* InCaAs (P6$_{3}$/mmc, #194): PBEsol (remark: without LO-TO splitting) highest optical phonon frequency at Γ 221 cm-1
* TaGe2 (I4/mmm), on the lattice of MoGe2: PET-OMAD-S (machine-learned potential) (remark: without LO-TO splitting) highest optical phonon frequency at Γ 245 cm-1
* BiScSr$_{2}$O$_{6}$ (C2/c, #15): SevenNet-l3i5+D3(BJ) (machine-learned potential) (remark: without LO-TO splitting) highest optical phonon frequency at Γ 699 cm-1
* WZ InP, at 1.5 GPa: PET-MAD-S 1.6 (machine-learned potential) (remark: without LO-TO splitting) highest optical phonon frequency at Γ 332 cm-1; vs measured: InP (zinc blende (B3), F-43m) at ambient pressure: highest zone-centre phonon 306.9 cm⁻¹ (confocal micro-Raman)
* ordered Ge$_{0.625}$Si$_{0.375}$ (P3m1, #156), -2.4% uniaxial strain along [11-20], other dimensions held: Tersoff (force field) (remark: without LO-TO splitting) highest optical phonon frequency at Γ 520 cm-1
* Zr$_{2}$HfPb$_{3}$O$_{9}$ (P3m1, #156), -1.5% biaxial strain in the (0001) plane: PBEsol (remark: without LO-TO splitting) highest optical phonon frequency at Γ 806 cm-1
* Ba$_{2}$CsAsCl$_{2}$ (P$\bar{6}$m2, #187), +1.5% uniaxial strain along [11-20]: PBE (remark: without LO-TO splitting) highest optical phonon frequency at Γ 159 cm-1
* ordered PdSe$_{0.5}$Te$_{0.5}$ (P$\bar{6}$m2, #187), +2% biaxial strain in the (0001) plane: PBE (remark: without LO-TO splitting) highest optical phonon frequency at Γ 186 cm-1
* CuLi$_{2}$As (Fm$\bar{3}$m, #225), on the lattice of Li2NaAs: LDA (remark: without LO-TO splitting) highest optical phonon frequency at Γ 298 cm-1
* TiSiO$_{4}$ (F$\bar{4}$3m, #216): SevenNet-l3i5 (machine-learned potential) (remark: without LO-TO splitting) highest optical phonon frequency at Γ 1031 cm-1
* Ru$_{2}$MoNb (P4/mmm, #123), +1.5% biaxial strain in the (100) plane, other dimensions held: PET-OMAD-S (machine-learned potential) (remark: without LO-TO splitting) highest optical phonon frequency at Γ 197 cm-1
* Fe4Co5Ni (P4/mmm): PET-OMat-S (machine-learned potential) (remark: without LO-TO splitting) highest optical phonon frequency at Γ 280 cm-1
* TiCdCl$_{6}$, two-dimensional crystal, +2.4% biaxial strain in its plane: PBEsol (remark: without LO-TO splitting) highest optical phonon frequency at Γ 367 cm-1
* Hf2ZrS2Se4, sheet, +2.25% uniaxial strain in its plane, at right angles to a shortest lattice vector: r2SCAN (remark: without LO-TO splitting) highest optical phonon frequency at Γ 299 cm-1
* NbP (I4$_{1}$md, #109), +0.5% biaxial strain in the (001) plane: r2SCAN (remark: without LO-TO splitting) highest optical phonon frequency at Γ 386 cm-1; vs measured: unstrained NbP (I41md): highest zone-centre phonon 391 cm⁻¹ (single crystal, Raman at room temperature)
* ordered AlP$_{0.8}$As$_{0.2}$ (I$\bar{4}$, #82): r2SCAN (remark: without LO-TO splitting) highest optical phonon frequency at Γ 435 cm-1
* GaTlPAs (R3m, #160), on the lattice of InGaPAs: PBEsol (remark: without LO-TO splitting) highest optical phonon frequency at Γ 347 cm-1
* TiMg$_{2}$GeO$_{6}$ (R3, #146): rigid-ion Morse (force field) (remark: without LO-TO splitting) highest optical phonon frequency at Γ 831 cm-1
* ordered In$_{0.5}$Ga$_{0.5}$P$_{0.5}$As$_{0.5}$ (Pmm2, #25), +1.5% biaxial strain in the (001) plane: MACE-MPA-0+D3(BJ) (machine-learned potential) (remark: without LO-TO splitting) highest optical phonon frequency at Γ 314 cm-1
* YInN2 (P4/mmm): PET-MAD-S 1.6 (machine-learned potential) (remark: without LO-TO splitting) highest optical phonon frequency at Γ 462 cm-1
* AsI3, sheet: PW91 (remark: without LO-TO splitting) highest optical phonon frequency at Γ 214 cm-1
* ordered In$_{0.5}$Ga$_{0.5}$Se$_{0.75}$Te$_{0.25}$ (Fmm2, #42): PET-OMat-S (machine-learned potential) (remark: without LO-TO splitting) highest optical phonon frequency at Γ 251 cm-1
* ordered PbSe$_{0.25}$S$_{0.25}$Te$_{0.5}$ (P2/m, #10): MACE-MPA-0 (machine-learned potential) (remark: without LO-TO splitting) highest optical phonon frequency at Γ 150 cm-1
* AgInO (P4/mmm, #123): SevenNet-0 (machine-learned potential) (remark: doubtful: it relaxed to a cell whose proportions differ from the given one's by over 8%; without LO-TO splitting) highest optical phonon frequency at Γ 242 cm-1